Experiment gives ZrO2 (P21/c) at ambient pressure a volume of 11.88 Å³/atom (diffraction).
Q: What does rigid-ion Morse (force field) give for rutile-type zirconia (at 6 GPa)?
A: The volume is 12.5 Å³ per atom.

Experimentally, IrTi3 (Pm-3n) has a volume of 15.64 Å³/atom (diffraction).
Q: What does WC give for A15 IrTi3 (Pm-3n)?
A: The volume is 15.3 Å³ per atom.